Q: What does HSE give for Ru2Ca7O12 [R32]?
A: The calculated minimum vertical gap between the valence and conduction bands is 2.92 eV, the theoretical density is 4.09 g cm⁻³ and the energy above the convex hull of competing phases is 2 meV atom⁻¹.

Q: What does HSE give for Si2O3S [P2_1]?
A: The calculated minimum vertical gap between the valence and conduction bands is 6.18 eV.

Q: What does r²SCAN+rVV10 give for MoGa2O6 [Pbcn]?
A: The calculated minimum vertical gap between the valence and conduction bands is 2.37 eV.

Task: estimate the HSE result for Mg4TiN4 [P-1].
Answer: calculated minimum vertical gap between the valence and conduction bands 2.90 eV

Q: What does HSE give for Li5AsO [P2_1/m]?
A: The calculated minimum vertical gap between the valence and conduction bands is 2.08 eV and the calculated band-gap energy (incl. SOC) is 2.06 eV.

Task: estimate the r²SCAN+U+rVV10 result for Ti2BiO5 [C2/m].
Answer: calculated minimum vertical gap between the valence and conduction bands 1.62 eV

Experiment gives MgAl2S4 (Pnma) an optical gap of 4.33 eV (at 13 K, by optical absorption, on a single crystal).
Task: estimate the r²SCANh result for magnesium thioaluminate [R-3m].
Answer: calculated minimum vertical gap between the valence and conduction bands 3.34 eV, theoretical density 2.33 g cm⁻³ and energy above the convex hull of competing phases 29 meV atom⁻¹

Experimentally, ZrO2 (tetragonal, P42/nmc) has a smallest direct gap of 5.87 eV (film, nanostructure, 5 nm layers in Al2O3 nanolaminate, Al2O3 absorption subtracted, optical transmission and reflection).
Task: estimate the r²SCAN result for ZrO2 [P42/nmc].
Answer: calculated minimum vertical gap between the valence and conduction bands 4.71 eV

Q: What does r²SCAN give for Sc2B3N5 [P2_1]?
A: The calculated minimum vertical gap between the valence and conduction bands is 1.32 eV.

Q: What does r²SCAN+U give for MoGaNiO4 [Imma]?
A: The calculated minimum vertical gap between the valence and conduction bands is 2.42 eV.

Task: estimate the HSE result for NbPtLaO6 [P-1].
Answer: calculated minimum vertical gap between the valence and conduction bands 2.23 eV and theoretical density 7.65 g cm⁻³

Q: What does r²SCAN give for Ta2ON2 [Pnma]?
A: The calculated minimum vertical gap between the valence and conduction bands is 0.13 eV.

Q: What does r²SCAN+U give for MnGeBO5 [Pnnm]?
A: The calculated minimum vertical gap between the valence and conduction bands is 2.07 eV.

Q: What does HSE give for Sc4C3 [I-43d]?
A: The calculated minimum vertical gap between the valence and conduction bands is 0.97 eV.

Task: estimate the r²SCAN+rVV10 result for GeAs2S5 [P2_1/c].
Answer: calculated minimum vertical gap between the valence and conduction bands 2.38 eV

As measured, Al3Mg3N5 (hexagonal) has a density of 3.05 g/cm³.
Q: What does HSE give for Al3Mg3N5 [R-3m]?
A: The calculated minimum vertical gap between the valence and conduction bands is 2.57 eV, the theoretical density is 3.01 g cm⁻³ and the energy above the convex hull of competing phases is 106 meV atom⁻¹.

Q: What does HSE give for manganese disulfide [R-3m]?
A: The calculated minimum vertical gap between the valence and conduction bands is 1.13 eV.

Task: estimate the HSE result for LiCaFeF6 [P-31c].
Answer: calculated minimum vertical gap between the valence and conduction bands 5.42 eV, theoretical density 3.19 g cm⁻³ and energy above the convex hull of competing phases -15 meV atom⁻¹

Task: estimate the HSE06+D3 result for CHBNF3 [Pnma].
Answer: calculated minimum vertical gap between the valence and conduction bands 9.15 eV, theoretical density 1.81 g cm⁻³ and energy above the convex hull of competing phases 233 meV atom⁻¹

Task: estimate the r²SCAN+U result for FeMnO2 [C2/m].
Answer: calculated minimum vertical gap between the valence and conduction bands 1.94 eV

Task: estimate the r²SCAN result for V2Fe2CoCdO10 [Pmn2_1].
Answer: calculated minimum vertical gap between the valence and conduction bands 0.88 eV

Task: estimate the r²SCAN result for FeSrBa2N3 [P2_1/m].
Answer: calculated minimum vertical gap between the valence and conduction bands 0.60 eV

Q: What does HSE give for Be2MgLi3P3 [I4mm]?
A: The calculated minimum vertical gap between the valence and conduction bands is 1.99 eV.

Task: estimate the HSEsol result for NbPaRb2S6 [Fm-3m].
Answer: calculated minimum vertical gap between the valence and conduction bands 0.47 eV, calculated band-gap energy (incl. SOC) 0.40 eV, theoretical density 4.53 g cm⁻³ and energy above the convex hull of competing phases 120 meV atom⁻¹

Task: estimate the r²SCAN+rVV10 result for MnZrSe3 [R3c].
Answer: calculated minimum vertical gap between the valence and conduction bands 1.12 eV

Q: What does HSE give for phosphorus monoxide [P-3m1]?
A: The calculated minimum vertical gap between the valence and conduction bands is 1.39 eV.

Task: estimate the HSE result for MoLi3O5 [R-3m].
Answer: calculated minimum vertical gap between the valence and conduction bands 3.53 eV

Task: estimate the HSE result for GdIBr [P63mc].
Answer: calculated minimum vertical gap between the valence and conduction bands 1.74 eV

Task: estimate the r²SCAN result for Si3O4 [P4/nmm].
Answer: calculated minimum vertical gap between the valence and conduction bands 5.34 eV

Q: What does HSE give for V2Mg5Cu2O12 [C2/m]?
A: The calculated minimum vertical gap between the valence and conduction bands is 2.43 eV and the theoretical density is 4.17 g cm⁻³.

Q: What does r²SCAN+rVV10 give for MoSe4 [P-1]?
A: The calculated minimum vertical gap between the valence and conduction bands is 1.38 eV.

Q: What does r²SCAN give for Ho2S3O12 [Pbcn] (remark: 4f levels left out)?
A: The calculated minimum vertical gap between the valence and conduction bands is 6.64 eV.